Calculated properties

When tetragonal Li2Mg3Ir2Al in P-4m2 is calculated with r2SCAN, the avg. Bader vol. (Li) is 3.4 Å³, the avg. Bader vol. (Mg) is 6.2 Å³, the avg. Bader vol. (Ir) is 43.0 Å³ and the avg. Bader vol. (Al) is 9.3 Å³.
We ran r2SCAN on tetragonal Ta5WMn4 in P4/mmm and found that its K_0 is 253 GPa.
When tetragonal Ir4SiP in P4/mmm is calculated with r2SCAN, the real relative permittivity (n² − k²) at 633 nm is -7.5 and the imaginary part of the dielectric function at 633 nm is 4.4.
When Au6ZnGa2 in C2/m is calculated with r2SCAN, the resistivity × MFP, worst axis is 15.9 ×10⁻¹⁶ Ω m².
We ran r2SCAN on monoclinic Sr2Pd2In in C2/c and found that its Sr-site V_zz is -5.05 ×10²¹ V/m², its Sr quadrupolar asymmetry parameter η_Q is 0.98, its absolute value of the nuclear quadrupole coupling constant of strontium is 37.2 MHz, its frequency of the uppermost Sr NQR line is 5.69 MHz, its In-site V_zz is -4.63 ×10²¹ V/m² and its In quadrupolar asymmetry parameter η_Q is 0.09.
When orthorhombic Sc2Zn in Pnma is calculated with r2SCAN, the electronic density of states at the Fermi level N(E_F) is 0.37 per eV per atom.
When tetragonal MgPt2Ag in I4/mmm is calculated with r2SCAN, the real relative permittivity (n² − k²) at 633 nm is -8.4 and the imaginary part of the dielectric function at 633 nm is 15.
When hexagonal YPO4 in P6222 is calculated with r2SCAN + SOC, the r2SCAN gap with SOC is 6.19 eV. When YPO4 (I41/amd) is measured, the optical gap is 8.55 eV (powder, 7 K, exciton peak in VUV luminescence excitation spectrum).
We ran r2SCAN+rVV10 on Te2O3F2 in P-1 and found that its occupation n_2p per F atom is 5.6 and its occupied F 2p band centre relative to the VBM is -3.76 eV.
We ran r2SCAN on K2PdF4 in C2/m and found that its shear modulus is 12.8 GPa, its Young's modulus is 33.8 GPa, its Poisson's ratio ν is 0.32, its calculated density is 3.61 g/cm³, its incompressibility K is 28.9 GPa and its universal anisotropy is 1.1.
When orthorhombic Ti3SnO8 in Immm is calculated with r2SCAN, the first-order pressure coefficient of the electronic gap is 9.2 meV/GPa, the theoretical band gap volume deformation potential is -2.05 eV, the theoretical a_V (lowest direct gap) is -2.05 eV and the incompressibility K is 223 GPa.
We ran r2SCAN on monoclinic BaMg3In2 in C2/m and found that its reflectance at a wavelength of 450 nm is 63 %, its reflectance at a wavelength of 550 nm is 57 %, its reflectance at a wavelength of 633 nm is 59 % and its reflectance at a wavelength of 650 nm is 59 %.
When cubic V6GaSb in Pm-3 is calculated with r2SCAN, the V 3d projected DOS at the Fermi level (states/eV per V atom) is 1.47, the Ga 4s projected DOS at the Fermi level (states/eV per Ga atom) is 0.018, the Ga 4p projected DOS at the Fermi level (states/eV per Ga atom) is 0.22, the Sb 5s projected DOS at the Fermi level (states/eV per Sb atom) is 0.013 and the Sb 5p projected DOS at the Fermi level (states/eV per Sb atom) is 0.13.
When tetragonal Eu2H2IBr in P4mm is calculated with r2SCAN+rVV10, the V/N is 22.3 A^3/atom.
We ran r2SCAN+rVV10 on orthorhombic RbGaSnTe3 in Cmcm and found that its electronic density of states at the Fermi level N(E_F) is 0.057 per eV per atom.
We ran r2SCAN on orthorhombic La2MgIn in Pmmm and found that its wavelength of the reflectance dip is 740 nm and its reflectance at the dip is 55 %.
We ran r2SCAN on orthorhombic magnesium chromate(VI) (MgCrO4) in Cmcm and found that its occupation n_3d per Cr atom is 3.9, its occupied Cr 3d band centre relative to the VBM is -3.79 eV, its occupation n_2p per O atom is 4.8 and its occupied O 2p band centre relative to the VBM is -2.24 eV.
When monoclinic InTiVF6 in C2/c is calculated with r2SCAN+U, the V/N is 17.0 A^3/atom.
When tetragonal Ti2Fe2Co2GaAl in P-4m2 is calculated with r2SCAN, the stiffness coefficient c11 is 404 GPa, the stiffness coefficient c12 is 106 GPa, the stiffness coefficient c13 is 119 GPa, the stiffness coefficient c33 is 391 GPa, the stiffness coefficient c44 is 149 GPa and the stiffness coefficient c66 is 136 GPa.
We ran r2SCAN on rhombohedral CuRhSe2 in R-3m and found that its Cu-site V_zz is -8.61 ×10²¹ V/m², its Cu quadrupolar asymmetry parameter η_Q is 0.00, its absolute value of the nuclear quadrupole coupling constant of copper is 45.8 MHz, its frequency of the uppermost Cu NQR line is 22.9 MHz, its Rh-site V_zz is 5.06 ×10²¹ V/m² and its Rh quadrupolar asymmetry parameter η_Q is 0.00.
When monoclinic LiCd2(SeO3)2(OH) in P21/c is calculated with HSE06, the theoretical band gap E_g is 5.12 eV.
When monoclinic Na2Cu2S3 in C2/m is calculated with r2SCAN, the avg. Bader vol. (Na) is 9.0 Å³, the avg. Bader vol. (Cu) is 13.1 Å³ and the avg. Bader vol. (S) is 27.2 Å³.
When tetragonal Na4SeS in P4/mmm is calculated with r2SCAN, the theoretical E_g^dir is 2.82 eV.
We ran r2SCAN on Ni2In-type barium dihydride and found that its m* of holes parallel to the (001) plane is 0.29 m₀ and its m*_h,∥c is 3.9 m₀.